{"formula": "ordered Ge0.5Si0.5O2", "sg": "P-3m1, #164", "xc": "optB88-vdW", "enthalpy of formation [eV atom⁻¹]": -1.96}
{"formula": "Na2YAuI6", "sg": "Fm-3m, #225", "xc": "PET-MAD-S 1.6 (machine-learned potential)", "enthalpy of formation [eV atom⁻¹]": -1.12}
{"formula": "TeCrO6", "sg": "Pm, #6", "xc": "r²SCAN+rVV10", "enthalpy of formation [eV atom⁻¹]": -1.12}
{"formula": "NaYF4", "sg": "R-3m", "xc": "PET-MAD-S 1.6 (machine-learned potential)", "enthalpy of formation [eV atom⁻¹]": -3.97, "experiment": "NaYF4 (alloy, P-6): formation enthalpy -2311 kJ/mol (298 K, oxide melt solution calorimetry)"}
{"formula": "TiSiO4", "sg": "Cmmm, #65", "xc": "SCAN", "enthalpy of formation [eV atom⁻¹]": -3.11}
{"formula": "ordered RuGe0.25Si0.75", "sg": "R3, #146", "xc": "DFT-LDA", "enthalpy of formation [eV atom⁻¹]": -0.58}
{"formula": "Au2Cu2In", "sg": "P3m1, #156", "xc": "DFT (PBEsol)", "enthalpy of formation [eV atom⁻¹]": 0.09}
{"formula": "Pb2ScTaS6", "sg": "Pmna", "xc": "PET-OMAD-S (machine-learned potential)", "enthalpy of formation [eV atom⁻¹]": -0.96}
{"formula": "Ga2InB3P6", "sg": "P3m1, #156", "xc": "WC", "remark": "doubtful: it includes the strain energy of another functional's geometry", "enthalpy of formation [eV atom⁻¹]": 0.17}
{"formula": "ThSb2", "sg": "P4/nmm, #129", "xc": "PET-OMat-S (machine-learned potential)", "enthalpy of formation [eV atom⁻¹]": -0.77}
{"formula": "OsIrS4", "sg": "P2/m", "xc": "rVV10", "enthalpy of formation [eV atom⁻¹]": -0.28}
{"formula": "rutile GeO2", "sg": "P4_2/mnm, #136", "xc": "DFT (PBE)", "enthalpy of formation [eV atom⁻¹]": -1.61, "experiment": "formation enthalpy -580.2 kJ/mol (crII, 298.15 K)"}
{"formula": "Cr2Te3", "sg": "R-3, #148", "xc": "DFT (PBEsol)", "enthalpy of formation [eV atom⁻¹]": -0.15}
{"formula": "HfNbC2", "sg": "P4/mmm, #123", "xc": "DFT (PBE)", "enthalpy of formation [eV atom⁻¹]": -0.82}
{"formula": "Sn4C3Ge", "sg": "Amm2", "xc": "DFT (PBEsol)", "enthalpy of formation [eV atom⁻¹]": 0.80}
{"formula": "CaPbZr2O6", "sg": "I-42m, #121", "xc": "r2SCAN meta-GGA", "enthalpy of formation [eV atom⁻¹]": -3.11}
{"formula": "Ru3Co2NiCu2", "sg": "C222", "xc": "revPBE", "remark": "doubtful: it includes the strain energy of another functional's geometry", "enthalpy of formation [eV atom⁻¹]": 0.26}
{"formula": "VTi2GeSi5", "sg": "I4mm, #107", "xc": "PW91", "enthalpy of formation [eV atom⁻¹]": -0.29}
{"formula": "Bi5AsSe3Te3", "sg": "P3m1", "xc": "DFT-LDA", "enthalpy of formation [eV atom⁻¹]": -0.16}
{"formula": "Zr2FeIr5B2", "sg": "P4/mbm, #127", "xc": "DFT (PBE)", "enthalpy of formation [eV atom⁻¹]": -0.66}
{"formula": "VWO4", "sg": "Pc, #7", "xc": "DFT (PBE)", "enthalpy of formation [eV atom⁻¹]": -2.02}
{"formula": "MgSn2O3", "sg": "P4mm", "xc": "rev-vdW-DF2", "enthalpy of formation [eV atom⁻¹]": -1.77}
{"formula": "ordered Mg0.25Zn0.75F2", "sg": "Immm, #71", "xc": "r2SCAN meta-GGA", "enthalpy of formation [eV atom⁻¹]": -2.92}
{"formula": "ordered Co2Ge0.75Si0.25", "sg": "Pmm2, #25", "xc": "DFT (PBEsol)", "enthalpy of formation [eV atom⁻¹]": -0.24}
{"formula": "ZnGa2SiO6", "sg": "P4/mmm, #123", "xc": "DFT (PBE)", "remark": "doubtful: it includes the strain energy of another functional's geometry", "enthalpy of formation [eV atom⁻¹]": -0.96}
{"formula": "VPd3", "sg": "I4/mmm, #139", "xc": "LAK", "remark": "doubtful: it includes the strain energy of another functional's geometry", "enthalpy of formation [eV atom⁻¹]": -0.15}
{"formula": "CaBiS2F", "sg": "P4/nmm, #129", "xc": "rev-vdW-DF2", "enthalpy of formation [eV atom⁻¹]": -1.90}
{"formula": "TaHf5CN5", "sg": "P3m1, #156", "xc": "r2SCAN meta-GGA", "enthalpy of formation [eV atom⁻¹]": -1.63}
{"formula": "WMoSe2Te2", "sg": "P3m1", "xc": "r2SCAN meta-GGA", "remark": "doubtful: it includes the strain energy of another functional's geometry", "enthalpy of formation [eV atom⁻¹]": -0.40}
{"formula": "Nb3Mo3Co7", "sg": "R3m, #160", "xc": "MACE-MPA-0 (machine-learned potential)", "enthalpy of formation [eV atom⁻¹]": -0.13}
{"formula": "Zr5Al2C3", "sg": "R-3m, #166", "xc": "PET-OMat-S (machine-learned potential)", "enthalpy of formation [eV atom⁻¹]": -0.76}
{"formula": "ScAlO3", "sg": "Imma, #74", "xc": "MACE-MPA-0 (machine-learned potential)", "enthalpy of formation [eV atom⁻¹]": -3.34}